Simulation summary

We ran G0W0 from r2SCAN on MgSc2Se4 spinel (gap: G0W0, wavelength: 480, thickness: 500) and found that its one-shot GW gap Eg to which the spectrum is adjusted is 2.71 eV. Measurements on MgSc2Se4 (Fd-3m) find an optical gap of 2.3 eV (a weak edge, below a stronger one near 2.8 eV, at 295 K, from a Tauc plot of absorption, on a powder).
We ran G0W0 from r2SCAN on monoclinic HNZn (Cc) (gap: G0W0, wavelength: 589, thickness: 500) and found that its one-shot GW gap Eg to which the spectrum is adjusted is 2.51 eV.
When Cs5Na3Br8 (Pmmm) (gap: G0W0, wavelength: 589, thickness: 500) is calculated with G0W0 from r2SCAN, the one-shot GW gap Eg to which the spectrum is adjusted is 6.38 eV.
When Cs2NaInH6 (Fm-3m) (gap: G0W0, wavelength: 589, thickness: 500) is calculated with G0W0 from r2SCAN, the one-shot GW gap Eg to which the spectrum is adjusted is 3.27 eV.
We ran G0W0 from r2SCAN on tetragonal AgFSrTe (P4/nmm) (gap: G0W0, wavelength: 450, thickness: 500) and found that its one-shot GW gap Eg to which the spectrum is adjusted is 2.58 eV.